We ran hybrid DFT (HSE06) on Bi24PtSb7Se48 [Cm] and found that its calculated bandgap energy is 0.9 eV.
When Ba4Ta2O9 [P63/m] is calculated with hybrid DFT (HSE06), the calculated bandgap energy is 5.6 eV.
When platinum(II) sulfate [C2/c] is calculated with hybrid DFT (HSE06), the calculated bandgap energy is 3.7 eV.
When ScC (Fm-3m) is measured, the band gap is 0 eV (a metal, no gap). We ran DFT (r2SCAN) on ScC [I4/mmm] and found that its calculated bandgap energy is 0.0 eV.
When YInS3 [Pnma] is calculated with DFT (r2SCAN), the calculated bandgap energy is 1.4 eV.
We ran r2SCAN0 on Ba8LaZr6TaO24 [Pm-3m] and found that its calculated bandgap energy is 4.8 eV.
As measured, Ag2PbGeS4 (Ama2) has a band gap of 1.68 eV (orthorhombic). When Ag2PbGeS4 [Ama2] is calculated with hybrid DFT (HSE06), the calculated bandgap energy is 2.5 eV.
When Pb3TeO6 [C2/m] is calculated with hybrid DFT (HSE06), the calculated bandgap energy is 3.0 eV.
We ran hybrid DFT (HSE06) on Sr2Ir3O8 [C2/m] and found that its calculated bandgap energy is 1.4 eV.
When CdZn3Te4 [P-43m] is calculated with r2SCAN+rVV10, the calculated bandgap energy is 1.6 eV.
We ran r2SCAN+rVV10 on MgSeO4 [Cmcm] and found that its calculated bandgap energy is 4.0 eV.
We ran hybrid DFT (HSE06) on Na2HgSiTe4 [I-42m] and found that its calculated bandgap energy is 0.8 eV.
We ran hybrid DFT (HSE06) on strontium zinc tantalate [P-3m1] and found that its calculated bandgap energy is 5.0 eV.
When Nb2RuB2 [P4/mnc] is calculated with DFT (r2SCAN), the calculated bandgap energy is 0.0 eV.
When Si2Te [Cmcm] is calculated with r2SCAN+U+rVV10, the calculated bandgap energy is 0.0 eV.
Experimentally, GeTe (R3m) has an optical gap of 0.5 eV. When germanium(II) telluride [F-43m] is calculated with HSEsol, the calculated bandgap energy is 0.0 eV.
We ran hybrid DFT (HSE06) on GaCrTeO6 [P4_2nm] and found that its calculated bandgap energy is 3.5 eV.
We ran hybrid DFT (HSE06) on Cd4Te3Se [Pmm2] and found that its calculated bandgap energy is 1.4 eV.
When Dy3Ni2B2N3 [I4/mmm] is calculated with DFT (r2SCAN) (remark: 4f levels left out), the calculated bandgap energy is 0.0 eV.
When BaAg2SiS4 (I-42m) is measured, the band gap is 2.32 eV (powder, diffuse reflectance). When BaAg2SiS4 [I-42m] is calculated with DFT (r2SCAN), the calculated bandgap energy is 1.4 eV.
Experimentally, AgBiTe2 (rocksalt (B1), Fm-3m) has a band gap of 0.3 eV. We ran hybrid DFT (HSE06) on silver bismuth ditelluride [R-3m] and found that its calculated bandgap energy is 0.3 eV.
We ran DFT (r2SCAN) on FeNi7 [Fm-3m] and found that its calculated bandgap energy is 0.0 eV.
When Gd3Mo6SbO24 [P1] is calculated with DFT (r2SCAN), the calculated bandgap energy is 2.8 eV.
We ran hybrid DFT (HSE06) on Na3LaO3 [Pm-3m] and found that its calculated bandgap energy is 2.3 eV.
When SrSnS3 [Pnma] is calculated with HSE06+D3, the calculated bandgap energy is 1.6 eV.
When barium boride [Pm-3m] is calculated with DFT (r2SCAN), the calculated bandgap energy is 0.0 eV.
We ran hybrid DFT (HSE06) on In2TeSe2 [I4_1md] and found that its calculated bandgap energy is 2.2 eV.
We ran r2SCAN+rVV10 on Hg3OCl4 [P2_13] and found that its calculated bandgap energy is 1.9 eV.
We ran GW (G0W0@HSE06) on CdSnSbAs [Cc] (start: HSE06) and found that its calculated bandgap energy is 0.2 eV.
We ran hybrid DFT (HSE06) on AgGaTeSe [Cc] and found that its calculated bandgap energy is 1.2 eV.
We ran an optimally tuned hybrid with spin-orbit coupling on Li2HfSe2S [Immm] and found that its calculated bandgap energy is 1.8 eV.
When Pr2Ti3O8Cl2 [Pbcn] is calculated with hybrid DFT (HSE06) (remark: 4f levels left out), the calculated bandgap energy is 4.7 eV.